Simulation summary

We ran r2SCAN+U+rVV10 on the (101̄7) surface of chromic bromide (CrBr₃) (R3̄) (outermost layer Br, subsurface Br, Br, Cr, Br and Cr, from the bulk band edges) and found that its ionization energy is 7.3 eV.
We ran r2SCAN+rVV10 on AsS₃Sc (Pnma) and found that its nearest neighbours (As–S) is 2.29 Å and its nearest neighbours (Sc–S) is 2.50 Å.
We ran r2SCAN with HSE06 band edges on interstitial O in BaMg3(CO3)4 (R32) (remark: further charges may be stable) and found that its zero phonon line (electron capture at charge -1) is 3.76 eV, its relaxation energy (electron capture at charge -1) is 1.90 eV, its mean phonon energy (electron capture at charge -1) is 98 meV, its classical barrier to nonradiative capture (electron capture at charge -1) is 0.46 eV, its emission peak if radiative (electron capture at charge -1) is 1.86 eV and its emission width at 300 K (electron capture at charge -1) is 1.04 eV.
When CuNpRbS₃ (Cmcm) is calculated with r²SCAN, the volume is 25 Å³ per atom. Experiment gives it a volume of 24.26 Å³/atom (100 K, diffraction).
We ran HSE06 on a chemically disordered alloy of MgMo₀.₃₅W₀.₆₅O₄ (P2/c) and found that its theoretical band gap with spin-orbit coupling is 4.28 eV, its theoretical least direct gap is 4.32 eV and its theoretical gap bowing is 1.18 eV.
We ran r²SCAN on the (201̄) surface of CNSc₄ (P2/m) (outermost layer Sc, subsurface Sc, N and Sc) and found that its work function is 3.7 eV.
When a random alloy of Ta1.75V0.25O5 (C2/c) is calculated with r²SCAN, the formation energy is -3.0 eV per atom.
We ran r²SCAN on La in dilute solid solution in Hf₃NZn₃ (Fd3̄m) (remark: it replaces Hf; with a chemical potential of -0.75 eV for the replaced atom) and found that its heat of solution from its element is 1.04 eV.
When the (110) surface of trirutile magnesium ditantalate (outermost layer 2 O, subsurface O, from the bulk band edges) is calculated with HSE06, the electron affinity is 4.2 eV.
We ran HSE06 on the (100) surface of SBN50 (BaSrNb₄O₁₂) (P4/mmm) (outermost layer half a plane of O, subsurface SrNb₂O₂, from the bulk band edges) and found that its ionization energy is 8.1 eV.
We ran r2SCAN with HSE06 band edges on antisite Cu on the Tb sublattice in hexagonal Tb3CuSiSe7 (P6_3, no. 173) (at the chemical potential limit most favorable to the defect) (remark: further charges may be stable) and found that its formation energy with Fermi level in mid gap is 0.81 eV.
When bismuth monophosphide (BiP) (C2/m) is calculated with r2SCAN+rVV10, the layer spacing in the crystal is 5.54 Å and the shortest contact between layers is 3.74 Å.
When H₂S₂Sr (P3̄m1) is calculated with HSE06, the theoretical layer band gap is 4.89 eV.
We ran r²SCAN on the (210) surface of ordered Cd₀.₂₅Zn₀.₇₅S (P4̄3m) (outermost layer Cd (out of CdZn), subsurface S, half a plane of Zn and S, from the bulk band edges) and found that its electron affinity is 3.4 eV.
When the F_O defect in CuO₈W₂Y (P1̄) (site 2i at 0.49 0.27 0.07) is calculated with r2SCAN with HSE06 band edges, the unpaired electrons (charge +1) is 0.00 and the unpaired electrons (charge 0) is 1.
We ran r²SCAN on the (112̄4) surface of BO₃PSr₃ (P6₃/mmc) (outermost layer O, subsurface Sr, from the bulk band edges) and found that its ionization energy is 2.2 eV.
We ran r²SCAN on the neutral V_Ti defect in O₈P₂SrTi (C2/c) (Ti-rich) and found that its unrelaxed formation energy is 18.09 eV and its change of net moment is 2 μB.
We ran r2SCAN+rVV10 with HSE06 band edges on the As_Se defect in diarsenic triselenide (As₂Se₃) (C2/m) (site 4i at 0.27 0 0.33, in the growth that favours it most) (remark: further charges may be stable) and found that its formation energy with Fermi level at valence band top (charge +1) is 0.67 eV, its formation energy with Fermi level at valence band top (charge 0) is 1.05 eV and its formation energy with Fermi level at valence band top (charge -1) is 1.06 eV.
When the (001) surface of O₅SZn₂ (C2/m) (outermost layer O, subsurface S) is calculated with r²SCAN, the empty surface states below conduction bottom is 0.14 eV and the tensile surface stress averaged over directions is 1.1 N/m.
We ran r²SCAN on the (100) surface of HoK₃O₈P₂ (P2₁/m) (outermost layer half a plane of K, subsurface O, from the bulk band edges) (remark: 4f levels left out) and found that its ionization energy is 4.6 eV.
When a vacancy of Hf next to interstitial H in HfZrO4 (Pc) (an ordered alloy) is calculated with HSE06 (remark: the host may rearrange around v_Hf–H_i(0)), the transition level above valence band (0/-1) is 1.63 eV and the transition level below conduction band (0/-1) is 3.95 eV.
We ran r²SCAN on a neutral Ca vacancy in CaIrO3 (Cmcm) (Ca-rich) and found that its unrelaxed formation energy is 7.18 eV and its change of net moment is 0.0 μB.
When C vacancy in Ca2(C2O4)Cl2·2H2O (C2/m) is calculated with r2SCAN with HSE06 band edges (remark: further charges may be stable), the unpaired electrons (charge +1) is 1 and the unpaired electrons (charge 0) is 0.00.
We ran r2SCAN with HSE06 band edges on the C_P defect in chalcopyrite cadmium germanium diphosphide (in the growth that favours it most) and found that its formation energy with Fermi level at valence band top (charge 0) is 3.03 eV and its formation energy with Fermi level at valence band top (charge -1) is 3.05 eV.
We ran r²SCAN on the (110) surface of B₆Mg₄O₁₃ (I4̄3m) (outermost layer half a plane of B, subsurface 2 O) and found that its filled surface states above valence top is 0.39 eV and its tensile surface stress averaged over directions is 0.0 N/m.
We ran r²SCAN on the (0001) surface of OSb₂Sr₂Zn₂ (P6₃/mmc) (outermost layer SrO, subsurface Zn, from the bulk band edges) and found that its electron affinity is 1.1 eV.
We ran r²SCAN on MgIr2O6 (P42/mnm) and found that its formation energy is -1.3 eV per atom.
We ran r²SCAN on the (101) surface of Al₈Mn₄Pr (I4/mmm) (outermost layer half a plane of Al, subsurface Al and Mn₂Al₂) and found that its work function is 4.3 eV.
When the (001) surface of GdRhSi (Pnma) (outermost layer Gd, subsurface Si) is calculated with r²SCAN, the tensile surface stress averaged over directions is 2.1 N/m.
We ran HSE06 on the Y_Zr defect in monoclinic zirconium(IV) oxide and found that its net spin moment (charge 0) is 1 μB and its net spin moment (charge -1) is 0 μB.
When the Cl_O defect in BaO₈P₂Si (C2/m) (site 4i at 0.32 0 0.88) is calculated with r2SCAN with HSE06 band edges, the transition level above valence band (+1/-1) is 4.20 eV and the transition level below conduction band (+1/-1) is 3.19 eV.
When a chemically disordered alloy of HgTe₀.₈₈₁Se₀.₁₁₉ (P3₂21) is calculated with HSE06, the theoretical band gap with spin-orbit coupling is 0.96 eV, the theoretical least direct gap is 1.22 eV and the theoretical gap bowing is 0.15 eV.